Simulation summary

| Formula | Symmetry | Theory | Result | observed |
|---|---|---|---|---|
| Y3Ni4Pb13 | Pm-3n, cubic | a learned potential, on a structure that the potential relaxed and DFT didn't | MLIP-relaxed volume (no DFT relaxation) 23.70 Å^3/atom; ΔE_f with both energy and relaxation from an ML potential instead of DFT -0.168 eV per atom; ML-potential decomposition energy (negative if stable, structure relaxed by the potential and not by DFT) 88 meV atom⁻¹ | - |
| TiFeGa2 | I4/mmm, tetragonal | a learned potential, on a structure that the potential relaxed and DFT didn't | MLIP-relaxed volume (no DFT relaxation) 14.48 Å^3/atom; ΔE_f with both energy and relaxation from an ML potential instead of DFT -0.213 eV per atom; ML-potential decomposition energy (negative if stable, structure relaxed by the potential and not by DFT) 151 meV atom⁻¹ | - |
| HfNbSi | P-62m, hexagonal | a learned potential, on a structure that the potential relaxed and DFT didn't | MLIP-relaxed volume (no DFT relaxation) 17.55 Å^3/atom; ΔE_f with both energy and relaxation from an ML potential instead of DFT -0.676 eV per atom; ML-potential decomposition energy (negative if stable, structure relaxed by the potential and not by DFT) 80 meV atom⁻¹ | - |
| SrLaPt2 | Pmma, orthorhombic | a learned potential, on a structure that the potential relaxed and DFT didn't | MLIP-relaxed volume (no DFT relaxation) 25.02 Å^3/atom; ΔE_f with both energy and relaxation from an ML potential instead of DFT -0.917 eV per atom; ML-potential decomposition energy (negative if stable, structure relaxed by the potential and not by DFT) 27 meV atom⁻¹ | - |
| Ba3GeTeF5 | P-3m1 | a learned potential, on a structure that the potential relaxed and DFT didn't | MLIP-relaxed volume (no DFT relaxation) 23.10 Å^3/atom; ΔE_f with both energy and relaxation from an ML potential instead of DFT -3.281 eV per atom; ML-potential decomposition energy (negative if stable, structure relaxed by the potential and not by DFT) 93 meV atom⁻¹ | - |
| Rb2W4O13 | Cmm2, orthorhombic | a learned potential, on a structure that the potential relaxed and DFT didn't | MLIP-relaxed volume (no DFT relaxation) 14.43 Å^3/atom; ΔE_f with both energy and relaxation from an ML potential instead of DFT -2.298 eV per atom; ML-potential decomposition energy (negative if stable, structure relaxed by the potential and not by DFT) 7 meV atom⁻¹ | - |
| AsPO4 | Cc, monoclinic | a learned potential, on a structure that the potential relaxed and DFT didn't | MLIP-relaxed volume (no DFT relaxation) 12.92 Å^3/atom; ΔE_f with both energy and relaxation from an ML potential instead of DFT -1.977 eV per atom; ML-potential decomposition energy (negative if stable, structure relaxed by the potential and not by DFT) 23 meV atom⁻¹ | AsPO4 (Pnma): volume = 12.71 Å³/atom (diffraction) |
| Li2MgPtO3 | Pmmn, orthorhombic | a learned potential, on a structure that the potential relaxed and DFT didn't | MLIP-relaxed volume (no DFT relaxation) 10.16 Å^3/atom; ΔE_f with both energy and relaxation from an ML potential instead of DFT -1.911 eV per atom; ML-potential decomposition energy (negative if stable, structure relaxed by the potential and not by DFT) 89 meV atom⁻¹ | - |
| TcRuAl2 | P4/nmm, tetragonal | a learned potential, on a structure that the potential relaxed and DFT didn't | MLIP-relaxed volume (no DFT relaxation) 13.63 Å^3/atom; ΔE_f with both energy and relaxation from an ML potential instead of DFT -0.580 eV per atom; ML-potential decomposition energy (negative if stable, structure relaxed by the potential and not by DFT) 17 meV atom⁻¹ | - |
| Zn2Si2P2O11 | P1, triclinic | a learned potential, on a structure that the potential relaxed and DFT didn't | MLIP-relaxed volume (no DFT relaxation) 14.42 Å^3/atom; ML-potential decomposition energy (negative if stable, structure relaxed by the potential and not by DFT) 32 meV atom⁻¹ | - |
| LaPdOTe | P4/nmm, tetragonal | a learned potential, on a structure that the potential relaxed and DFT didn't | MLIP-relaxed volume (no DFT relaxation) 20.16 Å^3/atom; ΔE_f with both energy and relaxation from an ML potential instead of DFT -2.105 eV per atom; ML-potential decomposition energy (negative if stable, structure relaxed by the potential and not by DFT) 114 meV atom⁻¹ | - |
| LiYO4 | C2 | a learned potential, on a structure that the potential relaxed and DFT didn't | MLIP-relaxed volume (no DFT relaxation) 11.73 Å^3/atom; ΔE_f with both energy and relaxation from an ML potential instead of DFT -2.102 eV per atom; ML-potential decomposition energy (negative if stable, structure relaxed by the potential and not by DFT) 132 meV atom⁻¹ | - |
| MnBe2B2 | P-3m1, trigonal | a learned potential, on a structure that the potential relaxed and DFT didn't | MLIP-relaxed volume (no DFT relaxation) 8.40 Å^3/atom; ΔE_f with both energy and relaxation from an ML potential instead of DFT 0.097 eV per atom; ML-potential decomposition energy (negative if stable, structure relaxed by the potential and not by DFT) 349 meV atom⁻¹ | - |
| BeP2O6 | I41/acd, tetragonal | a learned potential, on a structure that the potential relaxed and DFT didn't | MLIP-relaxed volume (no DFT relaxation) 14.74 Å^3/atom; ΔE_f with both energy and relaxation from an ML potential instead of DFT -2.611 eV per atom; ML-potential decomposition energy (negative if stable, structure relaxed by the potential and not by DFT) 37 meV atom⁻¹ | BeP2O6 (P21/c): volume = 11.51 Å³/atom (diffraction) |
| Ho5Mg3S7 | P4/nmm, tetragonal | a learned potential, on a structure that the potential relaxed and DFT didn't | MLIP-relaxed volume (no DFT relaxation) 19.80 Å^3/atom; ΔE_f with both energy and relaxation from an ML potential instead of DFT -1.911 eV per atom; ML-potential decomposition energy (negative if stable, structure relaxed by the potential and not by DFT) 61 meV atom⁻¹ | - |
| Pd4Zn2Si | P4/mmm, tetragonal | a learned potential, on a structure that the potential relaxed and DFT didn't | MLIP-relaxed volume (no DFT relaxation) 14.37 Å^3/atom; ΔE_f with both energy and relaxation from an ML potential instead of DFT -0.606 eV per atom; ML-potential decomposition energy (negative if stable, structure relaxed by the potential and not by DFT) 88 meV atom⁻¹ | - |
| Nb9Rh | P4/m, tetragonal | a learned potential, on a structure that the potential relaxed and DFT didn't | MLIP-relaxed volume (no DFT relaxation) 17.31 Å^3/atom; ΔE_f with both energy and relaxation from an ML potential instead of DFT -0.125 eV per atom; ML-potential decomposition energy (negative if stable, structure relaxed by the potential and not by DFT) 5 meV atom⁻¹ | - |
| Na2Ti4C3F3 | P-3m1, trigonal | a learned potential, on a structure that the potential relaxed and DFT didn't | MLIP-relaxed volume (no DFT relaxation) 11.03 Å^3/atom; ΔE_f with both energy and relaxation from an ML potential instead of DFT -1.751 eV per atom; ML-potential decomposition energy (negative if stable, structure relaxed by the potential and not by DFT) 152 meV atom⁻¹ | - |
| Li2SO4 | I4/m, tetragonal | a learned potential, on a structure that the potential relaxed and DFT didn't | MLIP-relaxed volume (no DFT relaxation) 14.05 Å^3/atom; ΔE_f with both energy and relaxation from an ML potential instead of DFT -2.121 eV per atom; ML-potential decomposition energy (negative if stable, structure relaxed by the potential and not by DFT) 47 meV atom⁻¹ | Li2SO4 (P21/c): volume = 11.70 Å³/atom (diffraction); Li2SO4 (β, P21/c): formation enthalpy = -343.33 kcal/mol |
| YScB3H | Cmcm, orthorhombic | a learned potential, on a structure that the potential relaxed and DFT didn't | MLIP-relaxed volume (no DFT relaxation) 10.89 Å^3/atom; ΔE_f with both energy and relaxation from an ML potential instead of DFT -0.728 eV per atom; ML-potential decomposition energy (negative if stable, structure relaxed by the potential and not by DFT) 72 meV atom⁻¹ | - |
| Na2Sn2O5 | Cmcm, orthorhombic | a learned potential, on a structure that the potential relaxed and DFT didn't | MLIP-relaxed volume (no DFT relaxation) 12.15 Å^3/atom; ΔE_f with both energy and relaxation from an ML potential instead of DFT -1.973 eV per atom; ML-potential decomposition energy (negative if stable, structure relaxed by the potential and not by DFT) 37 meV atom⁻¹ | - |
| Sr2Pd | I4/mcm, tetragonal | a learned potential, on a structure that the potential relaxed and DFT didn't | MLIP-relaxed volume (no DFT relaxation) 32.78 Å^3/atom; ΔE_f with both energy and relaxation from an ML potential instead of DFT -0.389 eV per atom; ML-potential decomposition energy (negative if stable, structure relaxed by the potential and not by DFT) 62 meV atom⁻¹ | - |
| ordered Cs0.5Li1.5Bi | P63/mmc, hexagonal | a learned potential, on a structure that the potential relaxed and DFT didn't | MLIP-relaxed volume (no DFT relaxation) 29.54 Å^3/atom; ΔE_f with both energy and relaxation from an ML potential instead of DFT -0.492 eV per atom; ML-potential decomposition energy (negative if stable, structure relaxed by the potential and not by DFT) 90 meV atom⁻¹ | - |
| Hf2AsS2 | R-3m, rhombohedral | a learned potential, on a structure that the potential relaxed and DFT didn't | MLIP-relaxed volume (no DFT relaxation) 21.13 Å^3/atom; ΔE_f with both energy and relaxation from an ML potential instead of DFT -1.493 eV per atom; ML-potential decomposition energy (negative if stable, structure relaxed by the potential and not by DFT) 59 meV atom⁻¹ | - |